Computed values

Q: What does PBE give for Fe2PtPd (space group Pmmm, no. 47)?
A: The net magnetization is 1.64 μB/atom.

Task: estimate the PBE result for Lu2MnAg5B2 (space group P4/mbm, no. 127).
Answer: net magnetization 0.38 μB/atom

Q: What does LDA give for CoPd3 (space group P63/mmc, no. 194)?
A: The net magnetization is 0.77 μB/atom.
As measured, CoPd3 (phase not stated) has a saturation moment per atom of 0.85 μB (extrapolated to 0 K and infinite field, magnetic induction).

Task: estimate the r2SCAN result for CrFeCoSi (space group F-43m, no. 216) (remark: doubtful).
Answer: net magnetization 0.75 μB/atom
As measured, CrFeCoSi (alloy, Fm-3m) has a saturation moment per atom of 0.705 μB (saturation magnetization).

Q: What does LDA give for Fe4CoPt2Ni (space group R3m, no. 160)?
A: The net magnetization is 1.73 μB/atom.

Task: estimate the PBE result for CrHfCN (space group P4/mmm, no. 123).
Answer: net magnetization 0.57 μB/atom

Task: estimate the PBEsol result for LuRhCo (space group Imma, no. 74) (under biaxial strain of -3% in the (001) plane).
Answer: net magnetization 0.20 μB/atom

Q: What does PBEsol give for PrBi2O4Br (space group P4/mmm)?
A: The net magnetization is 0.23 μB/atom.